Task: estimate the evGW0 result for rock salt RbF (Fm3̄m) (using the r²SCAN-relaxed structure).
Answer: computed energy gap 10.39 eV
As measured, it has a band gap of 10.0 eV (approximate value).

Task: estimate the r²SCAN0 result for orthorhombic KVO₃ (Pbcm).
Answer: computed energy gap 5.88 eV
In experiments on KVO3 (Pbcm), the band gap is 3.1 eV (powder, 295 K, diffuse reflectance).